Simulation summary

formula, space group, theory, result, experiment
monoclinic GaAlO3, Cm, GGA-PBEsol, theoretical smallest direct gap 3.266 eV, "GaAlO3 (alloy, R-3c): band gap = 6.45 eV (film, XPS energy-loss onset)"
orthorhombic TaSi, Cmmm, LDA, density 11.49 g/cm³; mean distance to the nearest neighbour 2.562 Å; lattice constant a 3.505 Å; lattice constant b 4.614 Å; lattice constant c 3.737 Å; mean distance from the Ta site to its 12 nearest neighbours 2.809 Å, -